We ran MS2 on α-TeO2 (space group P41212) and found that its calculated band gap is 3.12 eV. Experimentally, it has a band gap of 3.58 eV (powder, 295 K, diffuse reflectance). We ran DD-RSH-CAM with spin-orbit coupling on delafossite AgInO2 (space group R-3m) (on the r2SCAN structure) and found that its calculated band gap is 2.35 eV. In experiments on AgInO2 (R-3m), the band gap is 1.9 eV (α, delafossite). We ran G0W0@PBE on Bi12TiO20 (space group I23) (on the r2SCAN structure) and found that its calculated band gap is 3.50 eV. When Bi12TiO20 (I23) is measured, the band gap is 3.1 eV (optical absorption edge). When tetragonal cesium superoxide is calculated with r2SCANh, the calculated band gap is 1.68 eV.